## scheelite-type calcium molybdate, biaxially strained by +1.6% in the (100) plane
hybrid DFT (HSE06) results
calculated Eg (direct): 5.026 eV
hole effective mass (harmonic mean over directions): 2.161 m_0
strain energy Es: 2.400 meV per atom
avg. in-plane stress (+ = tension): 2.052 GPa
experiment: unstrained CaMoO4 (tetragonal scheelite, I41/a): band gap 4.5 eV (single crystal, optical absorption)

## K-Au-Sn compound K₃AuSn₄ (space group Pmmn, #59), at a pressure of 1 GPa
vdW-DF2 results
calculated Eg (direct): 0.647 eV

## Hf3TiSe8 (space group R-3m), at 3 GPa
r2SCAN+D3(BJ) results
remark: doubtful: the gap is so narrow that the bands may be crossed or inverted
calculated Eg (direct): 0.069 eV

## sodium indate (space group R-3m, #166), -2.4% uniaxial strain parallel to [1-100]
TPSS results
calculated Eg (direct): 2.260 eV
experiment: NaInO2 (R-3m): optical gap 3.85 eV (from a Tauc plot, at an unstated temperature, by diffuse reflectance, on a powder)